Simulation summary

Compound  Space group  System  expt.  Functional  Remark  V/N [Å³/atom]
In2Al5P3Bi4  R3m  -  -  PET-OMat-S (machine-learned potential)  -  29.3
hexagonal GaTe  P63/mmc  -  GaTe (C2/m): volume = 29.94 Å³/atom (diffraction)  r2SCAN+D3(BJ)  -  30.4
Lu2SbBi  R-3m  -  -  HSE06  -  29.1
VC  P63/mmc  started as wurtzite  VC (Fm-3m): volume = 9.14 Å³/atom (diffraction)  MS1  -  10.6
TaO2  I41/a  -  volume = 11.31 Å³/atom (diffraction)  PBEsol  -  11.6
RhCo₂Ni₈  C2/m, #12  under biaxial strain of -0.8% in the (010) plane  -  PET-OMat-S (machine-learned potential)  -  11.1
CdZnTe2  Aem2  -  -  bond-order (force field)  -  30.5
Ne  Im-3m, #229  under biaxial strain of +1% in the (001) plane  -  r2SCAN+D3(BJ)  doubtful: two programs disagree under rVV10  17.6
Zr₆CSn  R-3, #148  -  -  r2SCAN+SOC  -  21.0
SrO  Pm-3m, #221  under 15 GPa  SrO (Fm-3m) at ambient pressure: volume = 17.01 Å³/atom (diffraction)  rigid-ion Morse (force field)  -  13.2
CrRu₃  Pm-3m, #221  -  -  PET-OMat-S (machine-learned potential)  -  13.4
InAl₅P₂As₄  P3m1, #156  under biaxial strain of -1.5% in the (0001) plane  -  PBEsol  -  22.4